[GFN1-xTB (tight binding)] rock-salt AgCl (space group Fm-3m), +3% biaxial strain in the (110) plane: computed band gap = 1.70 eV; vs observed: unstrained AgCl (Fm-3m): band gap = 3.0 eV
[LDA] KInTe2 (potassium indium telluride) (space group I4/mcm), at the lattice parameters of TlInTe2: mean electron effective mass = 0.22 m_e
[PBEsol] Ta2VNb3C6 (tantalum vanadium niobium carbide) (space group C2/m): density of states within about 0.4 eV of the Fermi level = 0.385 states/eV per atom
[PBE+D3] Mg3B2O6 (space group Pnnm): computed smallest direct gap = 5.475 eV
[PBEsol] SnGe (space group P3m1): bulk modulus = 50 GPa
[PBEsol+D3(BJ)] ordered CsCl0.5Br0.5 (space group R-3m): mean electron effective mass = 0.37 m_e
[PBE] InGaAl8As10 (indium gallium aluminum arsenide) (space group Cm), (100) biaxial strain, ε = +1%: lattice constant a = 21.13 Å, lattice constant b = 4.135 Å, lattice constant c = 11.65 Å, density = 3.902 g/cm³, mean distance to the nearest neighbour = 2.493 Å, shortest distance from As to its first shell of neighbours = 2.463 Å
[PBEsol] ordered Si0.5Ge0.25Sn0.25 (space group Pmm2), under uniaxial strain of +1% in the [001] direction: longest distance from Sn to its first shell of neighbours = 2.601 Å, mean transverse strain = -0.296 %
[optB88-vdW] AgGaTe2 (silver gallium telluride) (space group R3m): volume = 27.0 Å³/atom; vs observed: AgGaTe2 (I-42d): volume = 29.51 Å³/atom (diffraction)
[r2SCAN] ordered VS1.5Se0.5 (space group P3m1) (remark: doubtful: it includes the strain energy of another functional's geometry): formation energy = -0.96 eV/atom
[MACE-MPA-0 (machine-learned potential)] HgZnS2 (space group R3m): bulk modulus = 57 GPa
[PBEsol] Mn (space group Fm-3m): density of states within about 0.2 eV of the Fermi level = 1.423 states/eV per atom, mean Fermi velocity = 4.159 10⁵ m/s, shear modulus (Hill average) = 145.0 GPa, Young's modulus (Hill average) = 376.5 GPa, elastic constant C11 = 436.7 GPa, elastic constant C12 = 248.6 GPa; vs observed: Mn (complex cubic, I-43m): shear modulus = 82.6 GPa (polycrystal), Young's modulus = 201 GPa
[PBE+D3(BJ)] Hf2ZrS6 (hafnium zirconium sulfide) (space group P-3m1), under uniaxial strain of +0.75% in the [1-100] direction (remark: without LO-TO splitting): highest zone-center phonon frequency = 345 cm-1
[PBE] Ni2Ti2N3F3 (space group R3), (0001) biaxial strain, ε = -2%: net magnetic moment = 0.40 μB/atom
[PBEsol] LiCu3Al4O8 (space group C2): mean electron effective mass = 0.62 m_e
[LDA] GeS (space group Cmcm): energy relative to the Pnma structure = 24.53 meV/atom
[LDA] PdNi3Ge4 (space group Pm), -2.25% uniaxial strain along [001]: computed band gap = 0.00 eV
[PBE] intermetallic Mn2CoPd (space group P4/mmm) (remark: without LO-TO splitting): highest zone-center phonon frequency = 271 cm-1
[PBE] Hf3Ti4N7 (hafnium titanium nitride) (space group Immm), [100]–[010] shear strain: +3.6%: mean distance to the nearest neighbour = 2.159 Å, shortest distance from N to its first shell of neighbours = 2.127 Å, longest distance from N to its first shell of neighbours = 2.265 Å
[PET-OMat-S (machine-learned potential)] α-Ti3C2Al: volume = 12.8 Å³/atom
[GFN1-xTB (tight binding)] PbSi5Ge5C (space group Cm): bulk modulus = 82 GPa
[PBEsol] ordered Sn0.5Si0.5O2 (space group P2_1): lattice constant a = 5.330 Å, lattice constant b = 4.237 Å, lattice constant c = 7.807 Å, density = 3.970 g/cm³, mean distance to the nearest neighbour = 1.745 Å, β of the conventional cell = 90.07 °
[LDA] Al2NP (space group R3m): formation energy = -0.89 eV/atom
[r2SCAN+D3(BJ)] InB3N4 (space group C2/m): density of states within about 0.4 eV of the Fermi level = 0.087 states/eV per atom
[LDA] MnNi2O3 (space group P-3m1), on the lattice of CuNi2O3: density of states within about 0.2 eV of the Fermi level = 0.911 states/eV per atom, spin polarisation near the Fermi level = -25.74 %, largest spin moment on one atom = 3.802 μB
[PBEsol] β-CsCl, (001) biaxial strain, ε = +2%: static dielectric constant = 6.6; vs observed: unstrained CsCl (Pm-3m): static permittivity = 6.95
[r2SCAN] Si2GeO6 (space group C222), +2% biaxial strain in the (010) plane: lattice constant a = 5.222 Å, lattice constant b = 8.801 Å, lattice constant c = 5.771 Å, density = 2.815 g/cm³, mean distance to the nearest neighbour = 1.631 Å, shortest distance from Si to its first shell of neighbours = 1.617 Å
[PBEsol] intermetallic FePtNi (space group P3m1), (0001) biaxial strain, ε = -2%: volume = 12.2 Å³/atom
[r2SCAN+rVV10] InB7N8 (space group Cmm2): computed band gap = 2.91 eV
[PBEsol] TlPbI3 (space group Pm-3m): volume = 47.3 Å³/atom; vs observed: TlPbI3 (Cmcm): volume = 40.81 Å³/atom (diffraction)
[HSE06@PBE] Y3In5N8 (yttrium indium nitride) (space group Cmm2), (001) plane strained biaxially by +2.4%, remaining dimensions unchanged: computed smallest direct gap = 1.666 eV
[non-SCC DFTB (tight binding)] SiO2 (space group Ima2), (001) biaxial strain, ε = -1%: volume = 16.4 Å³/atom; vs observed: unstrained SiO2 (P3221): volume = 13.03 Å³/atom (diffraction)